GaAs in P6_3/mmc; GGA-PBEsol; volume 19.0 Å³ per atom [expt.: GaAs (F-43m): volume 22.59 Å³/atom (diffraction)]
Pb2ZnSTe2 in P3m1; GGA-PBE; volume 36.1 Å³ per atom
Zr2CIn MAX phase in P6_3/mmc; MACE-MPA-0 (machine-learned potential); volume 18.4 Å³ per atom
HfTiO4 in P21; GGA-PBE; volume 10.8 Å³ per atom
Ta3Nb3C2N4 in Cm, at 5 gigapascals; GGA-PBEsol; volume 10.4 Å³ per atom
WSTe in P-6m2, (0001) in-plane biaxial strain of -1.2%; PBE+D3(BJ); volume 20.1 Å³ per atom
ZrO2 in Pbcn; SCAN; volume 12.4 Å³ per atom [expt.: ZrO2 (P21/c): volume 11.72 Å³/atom (diffraction)]
Nb2Se3 in P2_1/m, uniaxial strain ∥ [100]: -1.2%; GFN1-xTB (tight binding); volume 18.1 Å³ per atom [expt.: unstrained Nb2Se3 (P21/m): volume 20.02 Å³/atom (diffraction)]
CoMn in Pm-3m; MEAM (force field); volume 11.4 Å³ per atom
ordered In0.75Al0.25N in Pm, uniaxial strain ∥ [100]: -1%; GFN1-xTB (tight binding); volume 16.0 Å³ per atom
WMoP2I2 in Pmc21; r²SCAN+D3(BJ); volume 22.5 Å³ per atom
theta-TaN; r²SCAN+rVV10; volume 10.8 Å³ per atom [expt.: volume 10.78 Å³/atom (diffraction)]